First-principles data

ordered RbTa0.5Nb0.5S3 (Imm2) by PBEsol (remark: doubtful: the cells may differ in a second way, such as a distortion that only some of them made, so their differences needn't come from the stated change) -> mass density 4.073 g/cm^3, mean nearest-neighbour distance 2.470 Å, average distance from Nb to its 4 nearest neighbors 2.343 Å, average distance from Ta to its 4 nearest neighbors 2.272 Å
LaYInGe (Amm2) by r²SCAN -> mass density 6.191 g/cm^3, mean nearest-neighbour distance 2.968 Å, average distance from In to its 2 nearest neighbors 2.803 Å
half-Heusler TiIrAs (F-43m), -1% biaxial strain in the (001) plane by r²SCAN -> mass density 10.24 g/cm^3, mean nearest-neighbour distance 2.550 Å, min. As–1NN distance 2.550 Å, longest As–X distance (X = first-shell neighbor) 2.550 Å, lattice strain Δd/d_0 of the (001) planes 1.204 %
SrLaGa2 (Amm2) by PBEsol -> mass density 5.392 g/cm^3, mean nearest-neighbour distance 2.931 Å, lattice parameter a 4.286 Å, b lattice parameter 4.538 Å, c lattice constant 11.59 Å, ⟨d_NN⟩ (La site, 6-fold coordination) 3.224 Å
BiSbS2Br2 (P-1) by r2SCAN+D3(BJ) -> mass density 5.550 g/cm^3, mean nearest-neighbour distance 2.663 Å, lattice parameter a 6.370 Å, b lattice parameter 7.270 Å, c lattice constant 7.957 Å, average distance from Sb to its 5 nearest neighbors 2.771 Å
ZnGeAs2 (Pna21) by r²SCAN -> mass density 5.302 g/cm^3, mean nearest-neighbour distance 2.433 Å, lattice parameter a 6.874 Å, b lattice parameter 7.986 Å, c lattice constant 6.570 Å, ⟨d_NN⟩ (As site, 4-fold coordination) 2.447 Å [expt.: ZnGeAs2 (chalcopyrite, I-42d): density = 5.32 g/cm³]
CsAgO2 (C2/c) by r²SCAN -> mass density 4.609 g/cm^3, mean nearest-neighbour distance 2.255 Å, lattice parameter a 7.148 Å, b lattice parameter 9.880 Å, c lattice constant 5.826 Å, interaxial angle β in the conventional cell 107.2 °
CoMn (R-3m) by r²SCAN -> mass density 9.301 g/cm^3, mean nearest-neighbour distance 2.424 Å, lattice parameter a 2.428 Å, c lattice constant 23.90 Å, ⟨d_NN⟩ (Co site, 12-fold coordination) 2.433 Å
Mg2Zr2Hg (I4/mmm) by r²SCAN -> mass density 6.560 g/cm^3, mean nearest-neighbour distance 3.088 Å, lattice parameter a 3.194 Å, c lattice constant 21.42 Å, ⟨d_NN⟩ (Hg site, 12-fold coordination) 3.112 Å
Sr2Au2BiSb (P-4m2) by r²SCAN -> mass density 8.443 g/cm^3, mean nearest-neighbour distance 3.054 Å, average distance from Bi to its 4 nearest neighbors 3.091 Å, average distance from Sb to its 4 nearest neighbors 3.036 Å
PtPd2NiGe2 (P-4m2) by r²SCAN -> mass density 11.54 g/cm^3, mean nearest-neighbour distance 2.438 Å, lattice parameter a 3.716 Å, c lattice constant 6.375 Å, ⟨d_NN⟩ (Pt site, 8-fold coordination) 2.547 Å
TaMoCN (Pmm2) by r²SCAN -> mass density 11.88 g/cm^3, mean nearest-neighbour distance 2.206 Å, lattice parameter a 2.845 Å, b lattice parameter 2.938 Å, c lattice constant 5.068 Å, ⟨d_NN⟩ (Mo site, 6-fold coordination) 2.214 Å
AgMnInSe3 (P1) by PBEsol -> mass density 5.504 g/cm^3, mean nearest-neighbour distance 2.505 Å, lattice parameter a 4.169 Å, b lattice parameter 5.934 Å, c lattice constant 7.233 Å, ⟨d_NN⟩ (Se site, 4-fold coordination) 2.564 Å
Ti2CoPtNi2Zn2 (C222) by r²SCAN -> mass density 9.674 g/cm^3, mean nearest-neighbour distance 2.574 Å, lattice parameter a 5.420 Å, b lattice parameter 6.953 Å, c lattice constant 5.447 Å, average distance from Pt to its 12 nearest neighbors 2.650 Å
scheelite-type ZrSiO4 by PBEsol -> mass density 5.181 g/cm^3, mean nearest-neighbour distance 1.740 Å, lattice parameter a 4.739 Å, c lattice constant 10.46 Å, average distance from Si to its 4 nearest neighbors 1.660 Å [expt.: density = 5.16 g/cm³ (reidite, scheelite type), a = 4.776, c = 10.62 Å (diffraction)]
WPtS3Se (Cm) by r2SCAN+rVV10 -> mass density 7.722 g/cm^3, mean nearest-neighbour distance 2.379 Å, lattice parameter a 12.98 Å, b lattice parameter 3.377 Å, c lattice constant 6.042 Å, interaxial angle β in the conventional cell 115.8 °
GeS2 (P21/c) by r2SCAN+D3(BJ) -> mass density 3.121 g/cm^3, mean nearest-neighbour distance 2.221 Å, lattice parameter a 6.124 Å, b lattice parameter 8.130 Å, c lattice constant 5.978 Å, interaxial angle β in the conventional cell 102.0 ° [expt.: GeS2 (phase not stated): density = 3.09 g/cm³]
ordered AuGa0.5Al0.5O2 (Pmma) by r²SCAN -> mass density 9.942 g/cm^3, mean nearest-neighbour distance 1.977 Å, lattice parameter a 12.27 Å, b lattice parameter 2.949 Å, c lattice constant 5.120 Å, ⟨d_NN⟩ (Au site, 2-fold coordination) 2.102 Å
H2Mg2O3 (P-3m1) by r2SCAN+D3(BJ) -> mass density 2.815 g/cm^3, mean nearest-neighbour distance 1.436 Å, lattice parameter a 3.044 Å, c lattice constant 7.251 Å, ⟨d_NN⟩ (Mg site, 6-fold coordination) 2.090 Å
ZrV2S2Se4 (C2) by rVV10 -> mass density 4.883 g/cm^3, mean nearest-neighbour distance 2.474 Å, lattice parameter a 6.053 Å, b lattice parameter 10.75 Å, c lattice constant 5.991 Å, interaxial angle β in the conventional cell 90.69 °
ordered Sc0.5In0.25Ga0.25N (P4mm) by HSE06 -> mass density 6.097 g/cm^3, mean nearest-neighbour distance 2.159 Å, lattice parameter a 3.186 Å, c lattice constant 8.868 Å, ⟨d_NN⟩ (Ga site, 6-fold coordination) 2.213 Å
BaLi2AlS4 (I222) by r²SCAN -> mass density 2.827 g/cm^3, mean nearest-neighbour distance 2.431 Å, lattice parameter a 6.683 Å, b lattice parameter 6.684 Å, c lattice constant 8.058 Å, ⟨d_NN⟩ (Li site, 4-fold coordination) 2.527 Å
SrAu2O2 (I41/amd) by r²SCAN -> mass density 9.733 g/cm^3, mean nearest-neighbour distance 2.120 Å, lattice parameter a 5.830 Å, c lattice constant 10.31 Å, average distance from Sr to its 2 nearest neighbors 2.437 Å
PdSnS3 (C2/m) by r2SCAN+rVV10 -> mass density 4.577 g/cm^3, mean nearest-neighbour distance 2.369 Å, lattice parameter a 14.73 Å, b lattice parameter 3.596 Å, c lattice constant 9.240 Å, interaxial angle β in the conventional cell 107.7 °
V2ZnCu (P4mm) by r²SCAN -> mass density 7.319 g/cm^3, mean nearest-neighbour distance 2.502 Å, lattice parameter a 3.055 Å, c lattice constant 5.612 Å, ⟨d_NN⟩ (Zn site, 14-fold coordination) 2.757 Å
ordered Sr2Zn0.5Cd0.5As2 (Cm) by PBEsol -> mass density 5.064 g/cm^3, mean nearest-neighbour distance 2.803 Å, lattice parameter a 16.51 Å, b lattice parameter 4.364 Å, c lattice constant 7.539 Å, interaxial angle β in the conventional cell 91.21 °
CsRb2K3TeS2Se3 (P1) by HSE06 -> mass density 3.029 g/cm^3, mean nearest-neighbour distance 2.882 Å, lattice parameter a 8.212 Å, b lattice parameter 8.272 Å, c lattice constant 8.268 Å, average distance from Rb to its 12 nearest neighbors 4.026 Å
CsKPF6 (P3m1) by PBEsol -> mass density 3.250 g/cm^3, mean nearest-neighbour distance 2.028 Å, lattice parameter a 5.854 Å, ⟨d_NN⟩ (P site, 6-fold coordination) 1.790 Å
Zr3Ru6Sn2Ge (Immm) by r²SCAN -> mass density 10.18 g/cm^3, mean nearest-neighbour distance 2.728 Å, lattice parameter a 4.507 Å, b lattice parameter 6.377 Å, c lattice constant 13.51 Å, average distance from Sn to its 8 nearest neighbors 2.778 Å
CaPd2Al (Pmmn) by r²SCAN -> mass density 5.804 g/cm^3, mean nearest-neighbour distance 2.669 Å, lattice parameter a 4.246 Å, b lattice parameter 6.781 Å, c lattice constant 5.563 Å, ⟨d_NN⟩ (Ca site, 14-fold coordination) 3.290 Å
Ti2RhAl8 (P4/mmm) by r²SCAN -> mass density 3.952 g/cm^3, mean nearest-neighbour distance 2.648 Å, lattice parameter a 4.064 Å, c lattice constant 10.54 Å, ⟨d_NN⟩ (Rh site, 8-fold coordination) 2.466 Å
Mg2Cd (C2/c) by r²SCAN -> mass density 4.167 g/cm^3, mean nearest-neighbour distance 3.065 Å, lattice parameter a 9.243 Å, b lattice parameter 5.355 Å, c lattice constant 6.111 Å, interaxial angle β in the conventional cell 122.0 °